First-principles data

formula & space group & system & method & remark & result & experimental value \\
\hline
In$_4$Ga$_2$As$_3$Sb$_3$ & Amm2 & - & PBE & - & average volume per atom 26.2 Å^3/atom & - \\
SnO & Pbcm & - & HSE06@PBE & - & calculated VBM–CBM gap 2.41 eV & SnO (P4/nmm): band gap = 0.7 eV \\
B1 SrS & - & - & LDA & - & static ε$_r$ 11.2 & static permittivity = 9.4 \\
PbSnCl$_6$ & Pmma & - & r2SCAN & doubtful: it includes the strain energy of another functional's geometry & E$_{form}$ -0.91 eV atom⁻¹ & - \\
ordered Al$_{0.5}$Ga$_{1.5}$O$_3$ & R3 & biaxially strained by +0.8% in the (10-10) plane & PBE+D3 & - & calculated VBM–CBM gap 3.18 eV & Al0.5Ga1.5O3 (alloy, monoclinic beta, C2/m): band gap = 5.15 eV (film, XPS energy loss onset) \\
TiSiC$_2$ & P3m1 & - & PBE & - & m$_e$* 0.75 mₑ & - \\
Ta$_3$VO$_{10}$ & Pm & - & LDA+U & - & calculated VBM–CBM gap 1.88 eV & - \\
MgZnO2 & C2/m & -3.6% uniaxial strain along [100] & PBEsol & - & cell length a 9.594 Å; lattice constant b 3.021 Å; c-axis length 8.513 Å; ρ$_{calc}$ 5.392 g cm⁻³; average nearest-neighbour interatomic distance 2.095 Å; shortest O–neighbor distance in the first coordination shell 2.088 Å & - \\
Ag$_2$Tl$_2$AsCl & Pmn2$_1$ & under uniaxial strain of -1% in the [001] direction & PBE & - & cell length a 4.606 Å; lattice constant b 9.225 Å; c-axis length 8.208 Å; ρ$_{calc}$ 6.997 g cm⁻³; average nearest-neighbour interatomic distance 2.684 Å; shortest Ag–neighbor distance in the first coordination shell 2.433 Å & - \\
HfSSe & C2/m & - & PET-OMAD-S+D3(BJ) (machine-learned potential) & - & minimum optical phonon frequency ω$_{min}$ at the Γ point (imaginary modes negative) 60.29 cm⁻¹ & - \\
ZrTa3Si4 & Pmm2 & - & LDA & - & DOS within ~0.2 eV of E$_F$ 0.446 states/eV per atom & - \\
ordered Hf$_{0.5}$Zr$_{0.5}$S$_2$ & P-4m2 & - & PBE & - & calculated direct band gap 0.912 eV & - \\
CdTe5 & Pmna & +1% uniaxial strain along [010] & r2SCAN+D3(BJ)-ATM & - & DOS within ~0.4 eV of E$_F$ 0.480 states/eV per atom & - \\
zinc-blende AlP & - & under uniaxial strain of +0.75% in the [001] direction & GFN1-xTB (tight binding) & - & elastic strain energy 0.258 meV atom⁻¹; uniaxial stress (+ tensile, − compressive) 0.513 GPa & - \\
Pb2ZrSnO6 & P4mm & -3.6% uniaxial strain along [001] & PBEsol & - & cell length a 5.851 Å; c-axis length 4.036 Å; ρ$_{calc}$ 8.657 g cm⁻³; average nearest-neighbour interatomic distance 2.132 Å; shortest Zr–neighbor distance in the first coordination shell 1.963 Å; distance from zirconium to the furthest atom in its first coordination sphere 2.091 Å & - \\
InGaBAs$_3$ & P3m1 & - & PET-OMAD-S (machine-learned potential) & without LO-TO splitting & top zone-centre optical mode 607 cm⁻¹ & - \\
stannite Cu2HgGeS4 & I-42m & +1% biaxial strain in the (001) plane & r2SCAN & - & relative change in the (001) interplanar spacing -1.361 % & - \\
ordered Hf$_{0.75}$Ti$_{0.25}$N & Pm-3m & biaxially strained by +1% in the (111) plane & r2SCAN & - & average volume per atom 11.2 Å^3/atom & - \\
K5CuSb2 & R-3m & - & LDA & doubtful & directionally averaged hole effective mass (harmonic mean) 1.046 mₑ & - \\
ordered Sc$_{0.5}$In$_{0.25}$Ga$_{0.25}$N & P2$_1$/m & biaxially strained by -0.8% in the (001) plane & PBEsol & - & average volume per atom 11.0 Å^3/atom & - \\
alpha-SnSe & Pnma & -1.2% biaxial strain in the (100) plane & LDA & doubtful: the gap is so narrow that the bands may be inverted & m$_e$* 0.16 mₑ & - \\
ordered Sn$_{0.25}$Ge$_{0.625}$Si$_{0.125}$ & R3m & - & PET-OMat-S (machine-learned potential) & - & average volume per atom 26.5 Å^3/atom & - \\
ordered AlP$_{0.75}$As$_{0.25}$ & Amm2 & - & GFN1-xTB (tight binding) & without LO-TO splitting & top zone-centre optical mode 385 cm⁻¹ & - \\
ordered Na$_3$OBr$_{0.5}$I$_{0.5}$ & P4/mmm & - & PBE & - & ρ$_{calc}$ 3.061 g cm⁻³; average nearest-neighbour interatomic distance 2.520 Å; cell length a 4.675 Å; c-axis length 9.351 Å; ⟨d⟩ from the Na site to its 2 NNs 2.338 Å & - \\
Fe5Ni & Cmmm & +1.5% biaxial strain in the (001) plane & PBE & - & DOS within ~0.2 eV of E$_F$ 0.818 states/eV per atom; spin polarization near the Fermi level -56.00 %; largest local spin magnetic moment μ$_{spin}$ 2.679 μ_B; elastic strain energy 4.797 meV atom⁻¹; mean in-plane stress σ$_∥$ (positive = tensile) 4.496 GPa & - \\
Mg$_3$CdZn$_2$S$_6$ & P3m1 & - & PBE & - & directionally averaged hole effective mass (harmonic mean) 0.621 mₑ & - \\
ferroelectric LiNbO3 & R3c & -1.2% uniaxial strain along [0001] & PBE & - & average volume per atom 10.8 Å^3/atom & unstrained LiNbO3 (R3c): volume = 10.63 Å³/atom (293 K, diffraction) \\
ε-InSe & P-6m2 & biaxially strained by -1.5% in the (0001) plane & LDA & - & average volume per atom 27.7 Å^3/atom & - \\
Cd$_5$Be$_3$Te$_8$ & Cm & - & PET-OMAD-S (machine-learned potential) & - & B$_0$ 45 GPa & - \\
ordered In$_{0.75}$Ga$_{0.25}$Sb & P-43m & - & PBEsol & without LO-TO splitting & top zone-centre optical mode 192 cm⁻¹ & - \\
ordered Ba$_{0.5}$Sr$_{0.5}$Ti$_{0.5}$Hf$_{0.5}$O$_3$ & I-4 & biaxially strained by +2% in the (110) plane & PBEsol & - & average volume per atom 13.4 Å^3/atom & - \\
LaGa$_3$ & Pm-3m & - & PBEsol & - & DOS within ~0.4 eV of E$_F$ 0.490 states/eV per atom; G$_{VRH}$ 35.65 GPa; E$_{Hill}$ 91.06 GPa; elastic stiffness coefficient c$_{11}$ 117.2 GPa; elastic stiffness coefficient c$_{12}$ 43.56 GPa; elastic stiffness coefficient c$_{44}$ 34.88 GPa & - \\